| Crystal | Symmetry | Case | Method | Remark | Result | lab value |
|---|---|---|---|---|---|---|
| Hg3S2Te | Imm2, #44 | - | PBEsol | - | wavenumber of the lowest-lying optical phonon at the Brillouin zone centre (negative if imaginary) 20.62 1/cm | - |
| O6PbRhRu | P312, #149 | at a pressure of 8 GPa | PBEsol | doubtful | wavenumber of the lowest-lying optical phonon at the Brillouin zone centre (negative if imaginary) -48.70 1/cm | - |
| Br2Cl2Cs2Pt | Pmm2, #25 | - | PBEsol | - | bulk modulus B0 10 GPa | - |
| AlLu2Pt2 | Immm, #71 | same cell size and shape as Lu2Ni2Al | HISS | - | computed band gap 0.0 eV | - |
| ZnHgSn2O6 | R3 | on the lattice of ZnHgPb2O6 | QSGW | - | computed band gap 2.0 eV | - |
| rhombohedral FeLaO3 | - | (0001) biaxial strain, ε = +2.4% | r2SCAN+rVV10 | - | electronic density of states near the Fermi level (within about 0.2 eV) 0.127 states/eV per atom; degree of spin polarisation around EF -10.87 %; maximum site-projected spin moment 4.067 μB; strain energy Es 14.35 meV/atom; average in-plane stress (tensile positive) 8.094 GPa | unstrained FeLaO3 (Pnma): ordered moment 4.65 μB (for Fe, 43 K, neutron powder diffraction) |
| CuLa | R-3m, #166 | - | rev-vdW-DF2 | - | E_f -0.1 eV/atom | - |
| Co6MnSn3Zr2 | Immm, #71 | - | r2SCAN+rVV10 | - | magnetic moment 0.8 μB per atom | - |
| In2MgO6Sn | R3, #146 | under uniaxial strain of +1% in the [1-100] direction | HSE06+BSE | - | refractive index at 589 nm including excitonic effects 2.104 | - |
| Co4Ga3Ge | P4/mmm | +1% uniaxial strain along [110] | PBEsol | - | magnetic moment 0.2 μB per atom | - |
| Fr2AgAsCl6 | Fm-3m | +1.2% biaxial strain in the (001) plane | r2SCAN | - | computed minimum direct band gap 2.600 eV | - |
| Hf2MoS4Se4Ta | C2/m, #12 | - | r2SCAN+rVV10 | not the ground state | E_f -1.3 eV/atom | - |
| AgAlSe4Zn2 | I-42m, #121 | - | vdW-DF3-opt2 | - | average electron effective mass 0.11 m0 | - |
| CoGe2Hf | P4/nmm, #129 | - | PBEsol | - | bulk modulus B0 145 GPa | - |
| Ca2SnGeSe4 | P2/m | -1.5% biaxial strain in the (001) plane | r2SCAN | - | wavenumber of the lowest-lying optical phonon at the Brillouin zone centre (negative if imaginary) -40.18 1/cm | - |
| F6FeIn | P-1, #2 | -1.5% [11-20] uniaxial strain, lateral dimensions fixed | r2SCAN+rVV10 | - | maximum site-projected spin moment 4.183 μB; strain energy Es 0.584 meV/atom; uniaxial stress (tension positive) -0.980 GPa | - |
| Al2As3In | Imm2, #44 | (001) biaxial strain, ε = -2.4% | r2SCAN | - | cell volume per atom 24 Å3/atom | - |
| K2Mg3GeP4 | C222 | - | r2SCAN | - | average electron effective mass 0.43 m0 | - |
| IrTa | I41/amd, #141 | - | HSE06 | - | single-crystal elastic constant C13 215.9 GPa; single-crystal elastic constant C33 420.8 GPa; single-crystal elastic constant C44 117.2 GPa; Poisson's ratio (Hill) 0.347; polycrystalline longitudinal elastic wave velocity vl 4.741 km s⁻¹; transverse wave speed cT in a polycrystalline solid 2.295 km s⁻¹ | - |
| BeMg2O3 | Imm2, #44 | - | r2SCAN+rVV10 | - | E_f -2.8 eV/atom | - |
| stannite Cu2HgSnSe4 | I-42m | +1.5% uniaxial strain along [110] | PBEsol | - | computed band gap 0.0 eV | unstrained Cu2HgSnSe4 (tetragonal, I-42m): band gap 0.17 eV |
| ordered Ge0.25Si0.75 | P2/m, #10 | (010) biaxial strain, ε∥ = -1.5%, ε⊥ = 0 | GFN1-xTB (tight binding) | - | strain energy Es 6.484 meV/atom; average in-plane stress (tensile positive) -3.180 GPa | - |
| Ge2Si | P3m1, #156 | (0001) biaxial strain, ε∥ = -2.25%, ε⊥ = 0 | LDA | - | strain energy Es 15.18 meV/atom; average in-plane stress (tensile positive) -5.270 GPa | - |
| AgCl4Cs2I2Li3 | P1, #1 | - | r2SCAN | - | directional harmonic mean hole mass ⟨1/mh*⟩⁻¹ 1.953 m0; highest Γ-point phonon frequency of the simulation cell 480.7 1/cm; ΔH_mix relative to CsLi2Cl2I (P21/m) and CsAg2Cl2I (P21/m) 5.071 meV/atom | - |